First-principles data

Calculations on YSc2In2N5 in R-3m (-1.5% biaxial strain in the (0001) plane, other dimensions held) with PBE yield a nearest-neighbor distance averaged over all atoms of 2.300 Å, a shortest N nearest-neighbour distance of 2.258 Å and a longest center-to-vertex distance in the N coordination polyhedron of 2.348 Å.

Calculations on wurtzite AlSb with SevenNet-l3i5 (machine-learned potential) yield a volume of 30.3 A^3/atom. In experiments on AlSb (F-43m), the volume is 28.86 Å³/atom (diffraction).

Calculations on HfTa₂Nb₄N₇ in Cm, no. 8 with vdW-DF-C09 yield a near-Fermi-level density of states (DOS, window half-width ≈ 0.4 eV) of 0.363 states/eV per atom.

Calculations on TiSiO4 in F-43m with MACE-MPA-0 (machine-learned potential) yield a Voigt–Reuss–Hill shear modulus of 26.73 GPa, a Young's modulus (Voigt–Reuss–Hill average) of 73.94 GPa, an elastic constant C11 of 127.2 GPa, an elastic constant C12 of 94.16 GPa, an elastic constant C44 of 36.91 GPa and a ν_H of 0.383.